In the lab, Ir (Fm-3m) shows a volume of 14.15 Å³/atom (diffraction). fcc Ir (Fm-3m) was studied in B3LYP, where its average volume per atom equals 14.7 Å3/atom.
Within HSE06+D3, tetragonal Na2Ti2As2O (I4/mmm) is found to have an average volume per atom of 16.8 Å3/atom.
Measurements on YRh2 (Fd-3m) find a = 7.488 Å (C15 Cu2Mg type). Within HSE06 hybrid DFT, cubic Laves phase YRh2 is found to have a unit-cell edge length a of 7.470 Å.
Experimentally, NaBr (Fm-3m) has a formation enthalpy of -359.8 kJ/mol (B1, 298 K). Within BEEF-vdW, with its ensemble's spread, rocksalt sodium bromide is found to have a formation energy from the elements of -1.64 eV/atom.
Within rVV10, Na6Si3OS8 (P21/c) is found to have a unit-cell edge length a of 6.784 Å, a cell length b of 14.326 Å, a lattice constant c of 17.485 Å and a β of 112.31 °.
Within vdW-DF2, Reuss's bound, as under hydrostatic pressure, CuSe3Br (Pmna) is found to have an incompressibility of 16 GPa.
When Co2FeSi (Fm-3m) is measured, the formation enthalpy is -154 kJ/mol, or -0.398 eV/atom (powder, 298 K, high-temperature direct synthesis calorimetry). cubic Co2FeSi (Fm-3m) was studied in revTPSS, where its formation energy from the elements equals -0.45 eV/atom.
Within G0W0@PBE, rhombohedral boron subphosphide (R-3m) (at the r²SCAN equilibrium geometry) is found to have a calculated minimum direct band gap of 3.50 eV.
Measurements on SrCu2O2 (I41/amd) find a = 5.48, c = 9.82 Å. Within r2SCAN+D4, tetragonal SrCu2O2 (I41/amd) is found to have a unit-cell edge length a of 5.427 Å and a lattice constant c of 9.791 Å.
In experiments on Hf3Si2 (P4/mbm), a = 7, c = 3.671 Å (U3Si2 type). tetragonal Hf3Si2 (P4/mbm) was studied in revPBE+D3, where its unit-cell edge length a equals 6.955 Å and its lattice constant c equals 3.594 Å.
Measurements on Sc5Ga3 (P63/mcm) find a = 8.067, c = 6.036 Å (Si3Mn5 type). Within B3LYP, hexagonal Sc5Ga3 (P63/mcm) is found to have a unit-cell edge length a of 8.116 Å and a lattice constant c of 6.114 Å.
Measurements on PtS2 (P-3m1) find a formation enthalpy of -108.8 kJ/mol. 1T-PtS2 (P-3m1) was studied in HSE06, corrected for spin-orbit coupling (remark: it relaxed far from the starting structure), where its formation energy from the elements equals -0.45 eV/atom.
As measured, Co2MnSn (Fm-3m) has a = 6 Å (L21, 298 K). Within revPBE+D3, L21 Co2MnSn is found to have a unit-cell edge length a of 5.908 Å.
CrSb2 (Pnnm) was studied in AM05, where its formation energy from the elements equals 0.09 eV/atom.
Experiment gives Bi2S3 (Pnma) a volume of 24.91 Å³/atom (diffraction). Within OFR2, bismuthinite (Bi2S3) (Pnma) is found to have an average volume per atom of 24.8 Å3/atom.
filled skutterudite CaFe4Sb12 was studied in BLYP, where its average volume per atom equals 24.7 Å3/atom.
Within r2SCANh, MnPS3 (C2/m) is found to have an average volume per atom of 21.6 Å3/atom.
Within r2SCAN meta-GGA, hexagonal VCo3 (P63/mmc) is found to have a formation energy from the elements of -0.04 eV/atom.
Within HSE06+D3, orthorhombic CsLu7Se11 (Cmce) is found to have a formation energy from the elements of -2.07 eV/atom.
rhombohedral tetraboron carbide was studied in PET-OMATPES (a learned potential that was trained on r2SCAN), at its own relaxed structure and not DFT's, where its average volume per atom equals 7.4 Å3/atom.
wolframite-type MgWO4 (P2/c) was studied in PBE+U, where its electronic dielectric constant equals 4.24.
Experiment gives FeSO4 (Pnma) a = 8.704, b = 6.801, c = 4.787 Å (293 K, diffraction, on the paper's own axes). Within DFT (PBE), β-iron(II) sulphate is found to have a unit-cell edge length a of 8.778 Å, a cell length b of 6.893 Å and a lattice constant c of 4.882 Å.
Experiment gives Cs2HgSn3Se8 (P212121) a band gap of 1.96 eV (orthorhombic). orthorhombic Cs2HgSn3Se8 (P212121) was studied in AM05, where its calculated band-gap energy equals 1.28 eV.
B2 ruthenium monoaluminide (Pm-3m) was studied in PBE0, where its magnetic moment per atom equals 0.10 μB/atom.